Computed values

According to HSE06@PBE, CaZnAsI [R3m] has a calculated lowest direct bandgap of 1.829 eV.
At the DFT-PBE level, CuPt-ordered GaP0.5As0.5 shows a frequency of the lowest Γ-point optical mode (negative values denote imaginary frequencies) of 67.94 cm-1.
At the r2SCAN+rVV10 level, AuIn3 [Immm] (remark: doubtful) shows an average electron speed at the Fermi level of 12.02 10⁵ m/s.
At the DFT-PBEsol level, BaPbZr2O6 [Amm2] (+3% biaxial strain in the (001) plane) shows a unit cell dimension a of 8.576 Å, a unit-cell parameter b of 6.064 Å, a unit-cell edge length c of 5.822 Å, a density ρ of 6.833 g/cm3, an average nearest-neighbor distance of 2.185 Å and a shortest Zr nearest-neighbour distance of 2.059 Å.
At the DFT-PBEsol level, PtAu [P4/mmm] (-0.5% isotropic strain within the (110) plane) shows a unit cell dimension a of 2.817 Å, a unit-cell edge length c of 4.012 Å, a density ρ of 20.46 g/cm3, an average nearest-neighbor distance of 2.817 Å, a shortest Au nearest-neighbour distance of 2.817 Å and a first-shell Au bond distance (max.) of 2.836 Å.
According to CHGNet 0.3.0 (machine-learned potential), ordered Ga0.5Al0.5N [Pmc21] (-3% uniaxial deformation along [010]) has an atomic volume of 11.1 Å³ per atom.
At the rVV10 level, rock-salt PbTe [Fm-3m] shows a density ρ of 7.746 g/cm3, an average nearest-neighbor distance of 3.298 Å, a unit cell dimension a of 6.597 Å and an average distance from the Pb site to its 3 nearest neighbors of 3.298 Å. In experiments on PbTe (Fm-3m), the density is 8.16 g/cm³ (altaite, 293 K) and a = 6.462 Å (rock salt, 300 K, synchrotron powder XRD).
At the PBE+U level, GdPtGa [Pnma] shows a heat of formation of -1.04 eV/atom.
According to DFT-PBE, InScO3 [P63/mmc] has a calculated E_gap of 2.44 eV.
According to DFT (r2SCAN), MnVAs2 [P-3m1] (at the lattice parameters of MnVSb2) has a magnetization M of 1.50 Bohr magnetons per atom.
According to DFT-PBE, Mn5Ir7B3 [P2/m] has a heat of formation of -0.25 eV/atom.
At the PBE+D3(BJ) level, VSClBr [Imm2] shows a unit cell dimension a of 3.545 Å, a unit-cell parameter b of 4.465 Å, a unit-cell edge length c of 11.34 Å, a density ρ of 3.671 g/cm3 and an average nearest-neighbor distance of 2.351 Å.
At the DFT-PBEsol level, ordered Sn0.25Si0.75C [Amm2] (+0.8% uniaxial deformation along [100]) shows a directional harmonic mean hole mass ⟨1/mh*⟩⁻¹ of 0.449 m₀, an energy difference ΔE with respect to the unstrained lattice of 0.829 meV atom⁻¹ and a σ (uniaxial, tension positive) of 2.902 GPa.
At the DFT-PBEsol level, a 2D form of GaTe shows a directional harmonic mean hole mass ⟨1/mh*⟩⁻¹ of 2.224 m₀.
According to DFT-PBE, θ-TaN [P-6m2] has a frequency of the lowest Γ-point optical mode (negative values denote imaginary frequencies) of 509.5 cm-1.
According to DFT-PBE, MnAlO3 [P-1] (-2.4% isotropic strain within the (001) plane) has a unit cell dimension a of 4.697 Å, a unit-cell parameter b of 4.828 Å, a unit-cell edge length c of 5.229 Å, a density ρ of 4.615 g/cm3, an average nearest-neighbor distance of 1.854 Å and a shortest Mn nearest-neighbour distance of 1.856 Å.
According to DFT-PBEsol, cubic BaTiO3 has a unit cell dimension a of 3.982 Å, a density ρ of 6.133 g/cm3, an average nearest-neighbor distance of 2.156 Å, a shortest O nearest-neighbour distance of 1.991 Å and a first-shell O bond distance (max.) of 1.991 Å. In experiments on it, a = 4.009 Å (cubic perovskite, above the Curie point) and the density is 6.02 g/cm³ (cubic).
According to DFT-PBE, CsCl-type TlBr [Pm-3m] has a directional harmonic mean hole mass ⟨1/mh*⟩⁻¹ of 0.322 m₀. Experimentally, it has a hole mass of 0.7 m_e (cubic, polaron).
At the GW (G₀W₀@PBE) level, BN [P-6m2] (+3% isotropic strain within the (0001) plane) shows a calculated E_gap of 5.52 eV. As measured, unstrained BN (P-6m2) has an optical gap of 6.04 eV (deep-UV cryogenic micro-photoluminescence of the exciton).
According to PBEsol0, Ga3PAsSb [Imm2] has a calculated lowest direct bandgap of 1.736 eV.
At the HSE06@PBE level, PbGeSiS6 [P2] shows a calculated lowest direct bandgap of 1.004 eV.
According to DFT-PBE, Si6CSn5 [Cm] has a unit cell dimension a of 17.01 Å, a unit-cell parameter b of 3.190 Å, a unit-cell edge length c of 9.868 Å, a density ρ of 4.805 g/cm3, an average nearest-neighbor distance of 2.356 Å and a cell angle beta (conventional cell) of 92.68 deg.
At the DFT-PBEsol level, Mg14SnSb [Amm2] ((001)-plane biaxial strain: -2.4%, cell clamped out of plane) shows an electronic DOS in a window of about ±0.4 eV centered on the Fermi energy of 0.421 states/eV per atom and a mean in-plane stress σ∥ (positive = tensile) of -2.754 GPa.
At the PBE0@PBE level, LiO3Cl [Pnma] shows a calculated lowest direct bandgap of 7.389 eV.